Calculated properties

| Crystal | Space group | Case | Functional | Remark | Result | experiment |
|---|---|---|---|---|---|---|
| ordered InSe₀.₅S₀.₅ | R3m, no. 160 | two-dimensional crystal, 1 layer | rVV10 | - | m_h* (harmonic average over directions) 3.556 m₀ | - |
| Si2 Sr1 | P4₃32, no. 212 | (001) facet, 8.1 Å film | GGA-PBE | - | work function φ 3.6 eV | - |
| Cs2Se | Pnma | neutral Cs vacancy (3-fold site), 24-atom cell | GGA-PBEsol | - | calculated largest spacing between adjacent energy levels near the Fermi level 2.057 eV; calculated occupied-unoccupied gap 0.000 eV | - |
| WC-type MoN | - | (112̄0) facet, 8.6 Å film | PBE+rVV10L | doubtful: it includes the strain energy of another functional's geometry | γ_surf 2.3 J/m² | - |
| Ge4SnSiN8 | R3m | neutral N vacancy (next to 2 Ge, 1 Si and 1 Sn), 28-atom cell | GGA-PBEsol | - | mean radial displacement of the defect's first coordination shell (positive outward) -0.008 Å; maximum host-atom displacement 0.388 Å | - |
| C1 Hf1 | I4/mmm, no. 139 | under +1% of biaxial strain in the (001) plane | GGA-PBEsol | - | electronic DOS in a window of about ±0.4 eV centered on the Fermi energy 0.142 states/eV per atom | - |
| Br2 I4 Sn1 Zn1 | - | two-dimensional crystal | HSE06@PBE | - | calculated E_g 2.0 eV | - |
| CdBeSeTe | P3m1 | (11-20) surface, 8.3 Å film | PET-OMAD-S (machine-learned potential) | - | γ_surf 0.3 J/m² | - |
| alpha-TeO₂ | P4₁2₁2, no. 92 | - | GGA-PBEsol | - | lattice parameter along the a axis 4.812 Å; lattice parameter c 7.455 Å | a = 4.808, c = 7.612 Å (X-ray diffraction) |
| InGaO3 | R3c | - | GGA-PBEsol | - | crystallographic density D_x 6.981 g/cc; mean distance to the closest neighbouring atom 1.979 Å; lattice parameter along the a axis 5.268 Å; lattice parameter c 13.81 Å; average distance d_avg from Ga to the 6 nearest atoms 2.025 Å; average distance d_avg from In to the 6 nearest atoms 2.184 Å | - |
| ordered Ta₀.₅Nb₀.₅Al₃ | C2/m, no. 12 | neutral Al vacancy defect (next to 8 Al, 1 Nb and 3 Ta), 24-atom cell | GGA-PBEsol | - | electronic DOS in a window of about ±0.4 eV centered on the Fermi energy 0.381 states/eV per atom | - |
| Cu1 S2 Zn1 | P4̄m2, no. 115 | - | GGA-PBE | - | elastic modulus C33 95.79 GPa; elastic modulus C44 33.85 GPa | - |
| zinc-blende MgO | - | - | RPBE | - | highest Gamma-point phonon wavenumber of the calculated cell 505.5 1/cm | - |
| Al3 As3 In3 P2 Sb1 | P31m, no. 157 | (101̄0) facet, 12.4 Å film | GGA-PBE | - | ionization energy 5.0 eV | - |
| ordered Cs₀.₅Li₁.₅S | P3̄m1, no. 164 | substitutional As impurity at the S site, 1 in 12 | GGA-PBE | - | net spin magnetisation per cell 1 μB; largest single-site spin moment (m_max) 0.269 μB | - |
| MoSSe | - | Cl substituting for Se in a sheet, 14.3% Cl | GGA-PBEsol | doubtful | work function φ 4.0 eV | - |